DFT results

double perovskite bismuth iron chromium oxide was studied in HSE06, where its computed least direct gap equals 2.65 eV. Experiment gives Bi2FeCrO6 (alloy, R3c) a band gap of 2.7 eV (film, optical transmission).

aluminum tantalate (AlTaO4) [#109] was studied in HSE06, where its computed least direct gap equals 4.31 eV.

Within HSE06, Cs4ZnSnBi2Te2 [Pccm] is found to have a computed least direct gap of 1.19 eV, a computed band gap with spin-orbit coupling of 0.84 eV, a density of 4.88 g/cm³ and an energy above competing phases of 12 meV/atom.

CsBi(CO3)2 [#4] was studied in HSE06, where its computed least direct gap equals 5.69 eV.

Within HSE06, Mg2AsI6F [#2] is found to have a computed least direct gap of 3.25 eV, a computed band gap with spin-orbit coupling of 3.05 eV, a density of 3.98 g/cm³ and an energy above competing phases of 76 meV/atom.

Within HSE06, TiTaVO6 [#102] is found to have a computed least direct gap of 2.44 eV.

orthorhombic germanium selenide was studied in HSE06+D3, where its computed least direct gap equals 1.41 eV, its density equals 5.42 g/cm³ and its energy above competing phases equals -42 meV/atom. Measurements on it find a smallest direct gap of 1.21 eV (orthorhombic layered, 300 K, photoreflectance) and a density of 5.6 g/cm³ (orthorhombic, 298 K).

BaCu2O4 [#88] was studied in HSE06+D3, where its computed least direct gap equals 2.33 eV, its computed band gap with spin-orbit coupling equals 2.31 eV, its density equals 6.09 g/cm³ and its energy above competing phases equals 71 meV/atom.

Within HSE06, InRhO3 [#148] is found to have a computed least direct gap of 3.18 eV and a computed band gap with spin-orbit coupling of 2.88 eV.

Within HSE06, Sr2HfSe4 [#55] is found to have a computed least direct gap of 1.82 eV.

Within r2SCAN+rVV10, Li2ZnSiS4 [#7] (spin polarisation off) is found to have a computed least direct gap of 3.96 eV.

Within HSE06, Mg3Ga2SiO8 [P4332] is found to have a computed least direct gap of 5.36 eV and a computed band gap with spin-orbit coupling of 5.36 eV.